| crystal | space group | system | method | remark | result | expt. |
|---|---|---|---|---|---|---|
| C3Mg2 | C2/m, #12 | point defect Zn_Mg, 1 out of 24 | HSE06 | - | length of lattice vector a 4.797 Å; unit-cell edge length b 4.650 Å; lattice constant c 5.008 Å; average bond length at the dopant site (6 nearest neighbors) 2.385 Å; change in average atomic volume -0.154 % | - |
| MoN4V3 | P-6m2, #187 | - | PET-OMAD-S (machine-learned potential) | - | average volume per atom 8.7 Å^3/atom | - |
| (100)-oriented Ag3AsS4 surface | Pmn21, #31 | 7.7 Å thick film | BLYP+D3 | - | E_vac − E_VBM 5.36 eV | - |
| AgAl4Cu3La2 | P-4m2, #115 | point defect Au_Ag, 1 out of 4 | HSE06 | - | electronic density of states near the Fermi level (within about 0.4 eV) 0.523 states/eV per atom | - |
| La2PTe | R-3m, #166 | point defect V_P×, 28-atom supercell | HSE06 | - | electronic density of states near the Fermi level (within about 0.4 eV) 0.372 states/eV per atom | - |
| (110)-oriented Cu5ScY4 surface | P4/mmm, #123 | 7.2 Å thick film | LDA | doubtful | electronic density of states near the Fermi level (within about 0.2 eV) 0.911 states/eV per atom | - |
| (100)-oriented OsSbTe surface | P21/c, #14 | 12.1 Å thick film | HSE06 | - | computed E_gap 0.55 eV | - |
| GeTe3Ti | - | point defect P_Te in a sheet, 1 out of 24 | PBEsol | - | electronic density of states near the Fermi level (within about 0.4 eV) 0.591 states/eV per atom | - |
| CoNi4Pd2Pt2 | Imm2, #44 | - | EAM (force field) | - | bulk modulus B_0 198 GPa | - |
| C2NZr6 | P42/mnm, #136 | - | HSE06 | - | computed E_gap 0.00 eV | - |
| wolframite-type NbO4Sc | P2/c, #13 | point defect Bi_Nb, 1 out of 4 | LC-ωPBE | - | computed largest E_g near the Fermi energy 9.479 eV; computed HOMO-LUMO gap 9.479 eV | undoped NbO4Sc (monoclinic wolframite-type, P2/c): band gap = 4.8 eV (powder, UV-vis diffuse reflectance) |
| spinel MgSc2Se4 | Fd-3m | neutral Mg interstitial, 28-atom cell | r2SCAN | - | maximum atomic displacement in the host lattice 1.942 Å | - |